Simulation summary

Formula & Symmetry & Case & Theory & Remark & Result & experiment \\
\hline
Ga3Al3N4P2 & P3m1, trigonal & -4.5% uniaxial strain along [11-20], other dimensions held & HSE & - & average DOS within approximately ±0.4 eV of the Fermi level 0.043 states/eV per atom & - \\
ZrTa3C4 & C2/m & +0.8% uniaxial strain along [100] & vdW-DF-cx & - & average DOS within approximately ±0.2 eV of the Fermi level 0.299 states/eV per atom & - \\
zinc cyanamide & I-42d, tetragonal & - & DFT-LDA & - & calculated energy gap 3.39 eV & band gap 4.32 eV (indirect gap) \\
Zn2EuSb2 & P-3m1, trigonal & - & rMS-RPBEl & doubtful: it includes the strain energy of another functional's geometry & enthalpy of formation -0.47 eV/atom & - \\
C28H22O2S4 & P21/c & at 3 GPa & r²SCAN+D3(BJ) & without LO-TO splitting & highest Γ-point phonon frequency 3263 1/cm & - \\
BiTe & Fm-3m & - & HSE & - & calculated energy gap 0.00 eV & - \\
CSe & Pnma, orthorhombic & at 1 GPa & r²SCAN+rVV10 & - & CBM effective mass 0.87 m_0 & - \\
Na2CdSiSeS3 & Cm, monoclinic & - & r²SCAN & - & atomic volume 21.6 Å³/atom & - \\
Mg3Zn3Se5Te & P3m1, trigonal & - & HSE & - & calculated lowest direct band-gap energy E_dir 1.858 eV & - \\
Ba2Al2O5 & P4/mmm, tetragonal & - & MACE-MPA-0 (machine-learned potential) & - & lowest optical phonon frequency at Γ (imaginary shown as negative) 102.0 1/cm & - \\
AlGaPbBr6 & R3 & +1% uniaxial strain along [11-20], other dimensions held & rev-vdW-DF2 & - & hole effective mass (harmonic mean over directions) 1.212 m_0; total energy per atom referenced to zero strain 0.095 meV per atom; uniaxial tensile stress (negative in compression) 0.202 GPa & - \\
RbCrSe2O8 & P-3 & - & HSE & - & largest local spin magnetic moment μ_spin 2.855 μ_B & - \\
C10H20N6NiO8S2 & P-1, triclinic & at 2 GPa & r²SCAN+D3(BJ) & without LO-TO splitting & highest Γ-point phonon frequency 3333 1/cm & - \\
carbon diselenide & P42/mnm, tetragonal & - & r²SCAN+rVV10 & - & atomic volume 29.9 Å³/atom & - \\
51R-silicon carbide & - & - & DFT-LDA & - & calculated lowest direct band-gap energy E_dir 3.123 eV & SiC (3C, F-43m): smallest direct gap 6.0 eV (298 K) \\
Zr8Cu2FeNi & P422, tetragonal & +3.6% shear strain between [001] and [110] & EAM (force field) & - & total energy per atom referenced to zero strain 3.756 meV per atom; shear stress component 1.856 GPa & - \\
GaAl4As2Sb3 & I-4m2, tetragonal & -1.5% biaxial strain in the (001) plane & r²SCAN & - & hole effective mass (harmonic mean over directions) 0.202 m_0; total energy per atom referenced to zero strain 3.841 meV per atom; average in-plane normal stress (+ tensile, − compressive) -1.544 GPa & - \\
MoPb3S6Se2 & C2/m & - & SCAN+rVV10 & - & average DOS within approximately ±0.4 eV of the Fermi level 0.652 states/eV per atom & - \\
PdNi3Ge2 & P4mm & - & PET-OMat-S (machine-learned potential) & - & lowest optical phonon frequency at Γ (imaginary shown as negative) 88.04 1/cm & - \\
Li4Ga2Al2Se3S5 & P1 & - & r²SCAN & doubtful & CBM effective mass 0.45 m_0 & - \\
Ca2FeBiO6 & C2/m, monoclinic & - & GGA-PBEsol & not the ground state & average DOS within approximately ±0.2 eV of the Fermi level 0.320 states/eV per atom; spin polarization around the Fermi energy -74.24 %; largest local spin magnetic moment μ_spin 2.318 μ_B & - \\
AgNiI4 & C2 & +1.5% shear strain between [010] and [100] & GAM & - & largest local spin magnetic moment μ_spin 1.157 μ_B & - \\
CaRh3Ge2 & P6/mmm, hexagonal & -2% uniaxial strain along [0001] & HISS & - & calculated energy gap 0.00 eV & - \\
BaCuBiS3 & P21/m, monoclinic & +1.5% uniaxial strain along [010], other dimensions held & r²SCAN & - & CBM effective mass 0.41 m_0 & - \\